Calculations on AlB2-type yttrium diboride with DFT (PBEsol) yield a D(E) averaged from about 0.2 eV below to about 0.2 eV above E<sub>F</sub> of 0.330 states/eV per atom and a mean magnitude of the group velocity on the Fermi surface of 6.015 10⁵ m/s. With DFT (LDA), we obtain for VMoS<sub>2</sub>Se<sub>2</sub> (P-6m2) (remark: doubtful: it includes the strain energy of another functional's geometry) a formation energy from the elements of -0.9 eV per atom. Calculations on NiAg<sub>2</sub>O<sub>2</sub> (R-3m) with PET-OMat-S (machine-learned potential) (remark: doubtful: it relaxed to a cell whose proportions differ from the given one's by over 8%) yield a volume of 12 Å³ per atom. In the lab, it shows a volume of 11.82 Å³/atom (diffraction). Calculations on PdMnGe (P-62m) (spins ferromagnetic) with DFT (PBE) yield a total magnetic moment per atom of 1.1 μB/atom. In the lab, PdMnGe (P-62m) shows a net moment of 1.17 μB/atom (at 6 K). Calculations on ordered PbZnSe0.5S0.5Te (#156) with rSCAN (remark: doubtful: the cell isn't fully relaxed) yield a hole effective mass (harmonic mean over directions) of 0.518 m_e. Calculations on MgCuNaTe<sub>2</sub> (P-4m2) with DFT (PBEsol) (remark: without LO-TO splitting) yield a maximum zone-center phonon frequency (no LO-TO splitting) of 288 1/cm. With DFT (LDA), we obtain for titanium orthosilicate (TiSiO<sub>4</sub>) (Cmmm) (+1.5% biaxial strain in the (010) plane) a computed band-gap energy of 1.0 eV. Calculations on Al<sub>2</sub>GaInSb<sub>4</sub> (R3m) with SevenNet-l3i5 (machine-learned potential) yield a formation energy from the elements of -0.1 eV per atom. Calculations on magnesium titanate (MgTiO<sub>3</sub>) (I4/mcm) with DFT (LDA) yield a max. Γ phonon freq. (computed cell) of 903.4 1/cm. Calculations on WSnO<sub>5</sub> (Pm) (at 12 GPa) with DFT (PBE) yield a volume of 13 Å³ per atom. With PET-OMat-S (machine-learned potential), we obtain for TiCrN<sub>2</sub> (P4/mmm) (-3% uniaxial strain along [001]) a volume of 9 Å³ per atom. With DFT (PBE), we obtain for alpha-PbO2-type GeO2 (Pbcn) (remark: doubtful) a hole effective mass (harmonic mean over directions) of 0.733 m_e. Calculations on ordered Ga<sub>0.5</sub>Al<sub>0.5</sub>As (P-4m2) (on the lattice of GaAlP2) with DFT (PBE) yield an average nearest-neighbor distance ⟨d<sub>NN</sub>⟩ of 2.383 angstrom and an average nearest-neighbor distance at the 4-coordinate As site of 2.384 angstrom. With PBE+U, we obtain for TlNiOF<sub>3</sub> (P2<sub>1</sub>) a total magnetic moment per atom of 0.0 μB/atom. Calculations on FeScBa<sub>2</sub>O<sub>5</sub> (Imma) with PBE+U yield a formation energy from the elements of -3.0 eV per atom. With CHGNet 0.3.0 (machine-learned potential), we obtain for a freestanding sheet of WTaS<sub>4</sub> (+4.5% uniaxial strain along a shortest lattice vector) a strain energy of 11.09 meV per atom and a uniaxial stress as force per unit width (positive for tension) of 2.506 N/m.